With PBEsol, we obtain for MgIn2SiO6 (P-6m2, hexagonal) (on the lattice of CdIn2SiO6) (remark: doubtful) a near-Fermi-level density of states (DOS, window half-width ≈ 0.2 eV) of 0.029 states/eV per atom. Calculations on NaLaZr2O6 (I-42m) with r2SCAN yield a calculated Eg (direct) of 4.274 eV. Calculations on CsTe2S6 (R-3m, rhombohedral) with rSCAN yield a near-Fermi-level density of states (DOS, window half-width ≈ 0.4 eV) of 0.448 states/eV per atom. Calculations on hexagonal WSi2 (P6222) with PBEsol yield a ΔHf of -0.38 eV per atom. Experimentally, WSi2 (I4/mmm) has a formation enthalpy of -91.8 kJ/mol. Calculations on V2CN (P-3m1, trigonal) (-1% uniaxial strain along [0001]) with PBEsol yield an atomic volume of 8.7 Å^3/atom. With TPSS, we obtain for ordered Ge0.625Si0.375 (P3m1, trigonal) a calculated energy band gap of 0.42 eV. With r2SCAN, we obtain for MgNiTi2O6 (R3, rhombohedral) a magnetic moment per atom of 0.20 μB/atom. With PBE, we obtain for YSc3B4O12 (R32) a direction-averaged hole mass mh (harmonic mean) of 2.551 m0. Calculations on ilmenite-type MgGeO3 (at 2.5 GPa) with GLLB-SC yield a direction-averaged hole mass mh (harmonic mean) of 2.299 m0. Calculations on LiPd2Si (Fm-3m) with PBEsol yield a bulk modulus K of 159 GPa. With Stillinger-Weber (force field), we obtain for ordered CdS0.5Se0.5 (P3m1, trigonal) (+0.75% biaxial strain in the (0001) plane) an elastic strain energy of 1.129 meV/atom and a direction-averaged in-plane stress σip (positive for tension) of 0.915 GPa. With PBEsol, we obtain for ordered Sn0.5Si0.5O2 (C2, monoclinic) (-1.5% uniaxial strain along [010]) a d_max from Sn to its first coordination shell of 1.945 angstrom and a mean ε_trans of 0.486 %. With PET-OMat-S (machine-learned potential), we obtain for Sc2YAlN4 (Cm, monoclinic) an atomic volume of 11.7 Å^3/atom. With PBE, we obtain for t-HfO2 (-2% biaxial strain in the (001) plane) a cell length a of 3.517 angstrom, a lattice parameter c of 5.278 angstrom, a theoretical density of 10.71 g/cm^3, a ⟨dNN⟩ of 2.043 angstrom, a shortest Hf–neighbor distance in the first coordination shell of 2.043 angstrom and a d_max from Hf to its first coordination shell of 2.043 angstrom. Experimentally, unstrained HfO2 (phase not stated) has a density of 10 g/cm³. Calculations on Hf2ZrTiO8 (P-4m2, tetragonal) with PBEsol yield a ΔHf of -3.44 eV per atom. Calculations on TaVSe5 (P2/m, monoclinic) with PBEsol yield a ΔHf of -0.32 eV per atom. Calculations on AgMn3Fe2O8 (R3m) (at 3 GPa) with r2SCAN yield a near-Fermi-level density of states (DOS, window half-width ≈ 0.4 eV) of 0.524 states/eV per atom, a spin polarization ratio near the Fermi energy of -89.41 % and a largest local spin magnetic moment μ_spin of 3.880 μB. Calculations on NaZn2Ga2 (I4/mmm, tetragonal) with PET-OMat-S (machine-learned potential) yield a ΔHf of -0.07 eV per atom. Calculations on NbMoAs4 (Cm, monoclinic) with r2SCAN yield a cell length a of 9.216 angstrom, a b-axis length of 3.377 angstrom, a lattice parameter c of 7.775 angstrom, a theoretical density of 7.679 g/cm^3, a ⟨dNN⟩ of 2.588 angstrom and a lattice angle β of the conventional cell of 119.2 °. Calculations on CuZnO2 (P3m1) with PBEsol yield a magnetic moment per atom of 0.04 μB/atom. Calculations on ordered Ge0.9Si0.1 (I-4m2, tetragonal) (+1.2% biaxial strain in the (001) plane) with PBEsol yield an atomic volume of 22.8 Å^3/atom. With r2SCAN, we obtain for ScLaBiFeO6 (R3, rhombohedral) (-1.5% uniaxial strain along [0001]) (remark: not the ground state) a magnetic moment per atom of 0.50 μB/atom. Calculations on W3MoGe3Si5 (Cm, monoclinic) (-0.8% uniaxial strain along [001]) with CHGNet 0.3.0 (machine-learned potential) yield an elastic strain energy of 0.246 meV/atom and a uniaxial stress (tension positive) of -0.632 GPa. With LDA, we obtain for rock-salt KBr (Fm-3m) a calculated Eg (direct) of 4.346 eV. In experiments on it, the band gap is 7.4 eV. Calculations on B4 MgSe (+1.8% shear strain between [0001] and [11-20]) with HSEsol yield a calculated energy band gap of 3.51 eV. Measurements on unstrained MgSe (zincblende, F-43m) find a band gap of 4.0 eV. Calculations on SnTe (P63/mmc, hexagonal) with PW91 (remark: doubtful: it includes the strain energy of another functional's geometry) yield a ΔHf of -0.23 eV per atom. Experimentally, SnTe (Fm-3m) has a formation enthalpy of -60.7 kJ/mol (298 K). With PBEsol, we obtain for NaNbO3 (R3m) (+1.6% uniaxial strain along [0001], other dimensions held) (remark: doubtful) a direction-averaged hole mass mh (harmonic mean) of 1.654 m0. Calculations on Li2TaNbO6 (Amm2, orthorhombic) with PBE yield a direction-averaged hole mass mh (harmonic mean) of 3.202 m0. Calculations on ordered Mo0.5W0.5N (P4/mmm, tetragonal) (on the lattice of ZrWN2) with PBE yield a near-Fermi-level density of states (DOS, window half-width ≈ 0.2 eV) of 0.767 states/eV per atom and an avg. Fermi velocity vF of 5.063 10⁵ m/s. Calculations on Ca2PbSnF8 (P4mm, tetragonal) with PBE+D3(BJ) yield a theoretical density of 5.005 g/cm^3, a ⟨dNN⟩ of 2.267 angstrom, a cell length a of 4.350 angstrom, a lattice parameter c of 9.784 angstrom and an average distance from the Ca site to its first coordination shell of 2.665 angstrom. Calculations on BaTiS3 (P63/mmc, hexagonal) with PET-OMat-S (machine-learned potential) yield an atomic volume of 23.4 Å^3/atom. When it is measured, the volume is 22.92 Å³/atom (diffraction). Calculations on NiBr2 (R-3m, rhombohedral) (+1.6% biaxial strain in the (0001) plane) with PBE+D3(BJ) yield a magnetic moment per atom of 0.67 μB/atom.